Computed values

Q: What does r2SCAN+rVV10 give for rhombohedral FrOsF₆ in R3̄m, No. 166?
A: The volume is 19 Å³/atom.

Task: estimate the HSE12s result for YCuZnAl2 in I4mm.
Answer: volume 18 Å³/atom

Task: estimate the r2SCAN+SOC result for trigonal CaScCu₂Sn₂ in P3̄m1, No. 164.
Answer: volume 21 Å³/atom

Q: What does HSE06 give for Cd4HgZnTe6 in P3m1?
A: The volume is 34 Å³/atom.

Task: estimate the r2SCAN result for monoclinic BaCdH₂O₂F₂ in Pm, No. 6.
Answer: volume 14 Å³/atom

Q: What does r2SCAN give for trigonal IrPt₅Ni₃ in P31m, No. 157?
A: The volume is 14 Å³/atom.

Q: What does r2SCAN+rVV10 give for TaWCo6 in P4/mmm?
A: The volume is 11 Å³/atom.

Task: estimate the optB88-vdW result for Ta4Se3S5 in P3m1.
Answer: volume 21 Å³/atom

Task: estimate the PBEsol result for monoclinic LaSeO₃F in P2₁/m, No. 11.
Answer: volume 19 Å³/atom

Task: estimate the r2SCAN result for rhombohedral Rb₄HgP₂ in R3̄m, No. 166.
Answer: volume 40 Å³/atom

Q: What does LDA give for alpha-TiPd (+1.2% biaxial strain in the (100) plane)?
A: The volume is 15 Å³/atom.
In the lab, unstrained TiPd (Pm-3m) shows a volume of 16.08 Å³/atom (diffraction).

Q: What does PBEsol give for rhombohedral In₂Al₃As₃P₂ in R3m, No. 160 (-0.5% biaxial strain in the (0001) plane)?
A: The volume is 24 Å³/atom.